First-principles data

[r2SCAN+rVV10] cuprite Cu₂O(110) with a tetragonal CdGeAs₂(101) overlayer: ideal work of separation = 1.04 J/m^2, shortest distance across the interface = 2.22 angstrom, interface dipole Δ = -0.156 eV
[r2SCAN+rVV10] tetragonal GeO₂(110) with a trigonal PtSe₂(0001) overlayer (remark: this method failed a lab check: work of separation): ideal work of separation = 0.368 J/m^2
[r2SCAN+rVV10 with HSE06 band edges] cubic InP(110) covered by rock-salt NaI(100): valence band step from InP to NaI = -1.10 eV, conduction band step from InP to NaI = 1.99 eV
[r2SCAN+rVV10] trigonal BiPO₄(10-10) with a hexagonal C(0001) overlayer: shortest distance across the interface = 2.75 angstrom
[r²SCAN] ZnIn2SnO6 (space group Ibca): bulk modulus K = 166 GPa
[r²SCAN] beta-gallium oxyhydroxide: atomic volume = 7.9 Å³/atom; vs expt.: GaO(OH) (Pnma): volume = 8.19 Å³/atom (diffraction)
[r2SCAN+rVV10 with HSE06 band edges] tetragonal ZrO₂(001) covered by cubic PbTe(100): valence band step from ZrO₂ to PbTe = 3.87 eV, conduction band step from ZrO₂ to PbTe = -1.44 eV
[r2SCAN+rVV10] monoclinic YTaO₄(001) with a cubic Ni₃Ge(110) overlayer (remark: this method failed a lab check: work of separation): ideal work of separation = 1.58 J/m^2